Computed values

Mg4SnSi3N8 (P3m1)
functional: MACE-MPA-0 (machine-learned potential)
bulk modulus: 129 GPa

CoAs2 (P21/c), (010) surface, 11.6 Å film
functional: DFT-PBEsol
surface energy: 1.5 J/m²

PtNiGeSi (100) surface (Pmn2_1, #31), 3.5 Å film
functional: DFT-PBE
work function: 4.8 eV

hexagonal magnesium diboride, neutral O_i defect, 24-atom cell, B-rich
functional: DFT (LDA)
formation energy: -2.3 eV

stage-1 LiC6
functional: MACE-MPA-0 (machine-learned potential)
volume: 9 Å³ per atom

Pb2Ge2SeS2Te3 (Cm, #8)
functional: DFT-r2SCAN
remark: doubtful: it includes the strain energy of another functional's geometry
energy of mixing from Pb2Ge2Se3Te3 and Pb2Ge2S3Te3 in the Cm structure: -9.722 meV/atom

Hf5C2N3 (100) surface (R-3m, #166), 5.6 Å film
functional: DFT-PBEsol
work function: 4.6 eV

AlGa2BP4 (P-42m, #111)
functional: DFT-PBEsol
shear modulus (Hill average): 62.06 GPa
Young's modulus (Hill average): 154.1 GPa
energy of mixing from AlGa3P4 and AlB3P4 in the P-43m structure: 53.26 meV/atom

Y2GaInN4 (R-3m), neutral In-on-Ga antisite, 32-atom cell, from the pure elements
functional: DFT-r2SCAN
formation energy: 0.1 eV

intermetallic NaHg2 (10-10) surface (P6/mmm, #191), 9.0 Å film
functional: PW91
remark: doubtful: it includes the strain energy of another functional's geometry
surface energy: 0.4 J/m²

In5P2Sb3 (Imm2)
functional: DFT-r2SCAN
formation energy: -0.3 eV per atom

intermetallic LiAg2 (P-3m1, #164), Ga_Li defect, 1 in 9
functional: PBE+D4
remark: doubtful: it includes the strain energy of another functional's geometry
substitution energy: -0.4 eV

HfZr3O8 (Pmm2), N substituting for O (site 5 of 6), 1 in 16
functional: DFT-PBEsol
remark: doubtful
largest spin moment on one atom: 0.426 μB

Sc3Al2N5 (Immm), (010) surface, 6.6 Å film
functional: DFT (LDA)
electron affinity: 3.6 eV

ordered Hf0.5Ti0.5O2 (100) surface (Pmma, #51), 7.8 Å film
functional: DFT-PBE
ionization potential: 6.7 eV

ordered Hf0.5Zr0.5C (10-10) surface (R-3m, #166), 4.8 Å film
functional: DFT-PBE
work function: 3.9 eV

SnZnTe2 (tin zinc telluride) (R3m, #160), atomically thin sheet, 1 layer
functional: DFT (LDA)
remark: doubtful
electron affinity: 4.1 eV

In3AlP3Sb (Cm, #8)
functional: SCAN
volume: 26 Å³ per atom

Sn3Si2GeC6 (Cm, #8)
functional: PW91
remark: doubtful
mean electron effective mass: 0.31 electron masses

TiVGe4 (titanium vanadium germanide) (F222, #22)
functional: DFT (LDA)
density of states within about 0.2 eV of the Fermi level: 0.462 states/eV per atom

rock-salt magnesium selenide (110) surface (Fm-3m, #225), 9.7 Å film
functional: DFT-PBE
mean distance to the nearest neighbour: 2.657 Å
distance between the film's outermost nuclei: 7.921 Å
shortest distance between two atoms: 2.585 Å

intermetallic TiCo (Pm-3m, #221)
functional: DFT-PBEsol
density of states within about 0.4 eV of the Fermi level: 1.073 states/eV per atom
spin polarisation near the Fermi level: 14.04 %
largest spin moment on one atom: 0.676 μB

ordered AlP0.5As0.5 (P3m1, #156), neutral V_As defect, 36-atom cell, from the pure elements
functional: DFT-PBE
formation energy: 3.9 eV

PdSeS (Pca21), (010) surface, 11.4 Å film
functional: DFT-HSE06
remark: doubtful: the step to a band edge, which was taken from another method's bands, may not hold here
calculated band gap: 0.3 eV
observed: bulk PdSeS (alloy, Pbca): band gap 0.65 eV

W2MoS5Se, neutral S vacancy (site 3 of 5) in a sheet, 27-atom cell
functional: DFT-r2SCAN
remark: doubtful
ionization potential: 5.8 eV

4H-PbI2 (P63mc), sheet, 1 layer
functional: HSE06@PBE
ionization potential: 6.8 eV

half-Heusler TiCoSb (F-43m), neutral Ti vacancy, 24-atom cell, from the pure elements
functional: DFT-r2SCAN
formation energy: 3.7 eV

GeAsSe, atomically thin sheet
functional: PBE+D3(BJ)
ionization potential: 5.5 eV

wurtzite InP (P63mc), (10-10) surface, 10.8 Å film
functional: PBEsol+D3
remark: doubtful: it includes the strain energy of another functional's geometry
surface energy: 0.7 J/m²
observed: InP (F-43m): surface energy 0.86 J/m² (single crystal, (110) face, indentation bend fracture)

alpha-hafnium (10-10) surface, 13.7 Å film
functional: DFT-PBEsol
work function: 4.0 eV
observed: Hf (P63/mmc): work function 3.9 eV (commercially pure, 0.2-3% Zr)

Bi2Sb6Se5STe6 (Pm, #6)
functional: DFT (LDA)
volume: 29 Å³ per atom

KPd2O3 (potassium palladium oxide) (R-3m, #166)
functional: DFT-PBEsol
lattice constant a: 6.128 Å
lattice constant c: 18.19 Å
observed: a = 6.073, c = 18.777 Å (powder X-ray diffraction)